Simulation summary

1. MgCN₂ in R3̄m, #166: QSGW computed electronic band gap 7.15 eV
2. ZnCuBa₂ in R3m, #160, at 1.5 gigapascals: hybrid DFT (HSE06) computed electronic band gap 0.00 eV
3. 1T-PdSe₂, +1.5% shear, axes [0001] and [11̄00]: HISS computed electronic band gap 0.00 eV [expt.: unstrained PdSe2 (layered pentagonal, Pbca): band gap 0.5 eV (optical transmission and reflection)]
4. ordered Si₀.₈₇₅Sn₀.₁₂₅ in I4̄2m, #121: SCAN computed electronic band gap 0.68 eV
5. InMg₂SbO₆ in R3, #146: hybrid DFT (HSE06) computed electronic band gap 4.07 eV
6. ZnIr₂Sc₃ in P4/mmm, #123: DFT (r2SCAN) computed electronic band gap 0.00 eV
7. SnCu₂MgSe₄ in I4̄, #82: DFT (r2SCAN) computed electronic band gap 0.27 eV
8. Mg₃BaC₄N₈ in R3̄m, #166: hybrid DFT (HSE06) computed electronic band gap 4.33 eV
9. MgB₂C₂ in Pnnm, #58, +3.6% shear, axes [010] and [001]: r2SCAN+D3(BJ)-ATM computed electronic band gap 1.53 eV
10. NiAs-type ScTe, uniaxially strained by +1.5% along [112̄0]: hybrid DFT (HSE06) computed electronic band gap 0.00 eV
11. CaGaAlSe2S2 in P21, -1.6% biaxial strain in the (010) plane: DFT (PBEsol) computed electronic band gap 1.35 eV
12. V₂Mn₃O₈ in P1̄, #2: GW (G0W0@HSE06) computed electronic band gap 3.02 eV
13. Ga₅BAs₆ in Pmm2, #25: hybrid DFT (HSE06) computed electronic band gap 1.40 eV
14. ordered Cd₀.₂₅Zn₀.₇₅Te in R3m, #160, uniaxially strained by +3% along [112̄0]: WC computed electronic band gap 0.90 eV
15. AuC₂N₃ in Cmcm, #63: evGW@r2SCAN computed electronic band gap 4.69 eV
16. C₆N₄ in P2₁/c, #14, at 2 gigapascals: optB88-vdW computed electronic band gap 1.91 eV
17. In₂BaO₄ in Fd3̄m, #227, at 3 gigapascals: DFT (r2SCAN) computed electronic band gap 2.25 eV [expt.: In2BaO4 (monoclinic, P21/c) at ambient pressure: band gap 2.8 eV (powder, diffuse reflectance)]
18. YCsSeTe in R3m, #160: hybrid DFT (HSE06) computed electronic band gap 2.27 eV
19. Zn₆YSb in P4/mmm, #123, lattice fixed to that of YPd₆Sb: hybrid DFT (HSE06) computed electronic band gap 0.00 eV
20. CoNbO3 in R-3: PBEsol+SOC computed electronic band gap 0.32 eV
21. V₂Na₂MgBaO₈ in P3̄, #147: DFT (r2SCAN) computed electronic band gap 4.34 eV
22. YIn2ScN4 in Pm, on the lattice of YIn2GaN4: DFT (PBEsol) computed electronic band gap 0.99 eV
23. RbK2H2F in I4/mmm, +1.5% biaxial strain in the (001) plane, other dimensions held: MS1 computed electronic band gap 4.45 eV
24. BiCa₄Te₂Br in I4/mmm, #139, at 1.5 gigapascals: PBEsol0 computed electronic band gap 2.17 eV
25. InYRbCsO₄ in P2/m, #10: hybrid DFT (HSE06) computed electronic band gap 4.06 eV
26. Ti2Ge5C7 in R3m, on the lattice of Ti2Si5C7: hybrid DFT (HSE06) computed electronic band gap 1.52 eV
27. In2AlN3 in P-3m1, -2.4% biaxial strain in the (0001) plane: r2SCAN0 computed electronic band gap 3.51 eV
28. Cu₃Au₂ in I4/mmm, #139, at 6 gigapascals: OFR2 computed electronic band gap 0.00 eV
29. Zr₂Ti in P6/mmm, #191: hybrid DFT (HSE06) computed electronic band gap 0.00 eV
30. KHS in I4mm, #107: PBE0 computed electronic band gap 4.68 eV
31. β-CuCNS in P6₃mc, #186, (101̄0)-plane biaxial strain: +1%: SCAN0 computed electronic band gap 4.12 eV [expt.: unstrained CuCNS (P63mc): band gap 3.6 eV]
32. AlGaMgO₄ in R3m, #160, lattice fixed to that of MgInAlO₄: evGW@r2SCAN computed electronic band gap 4.98 eV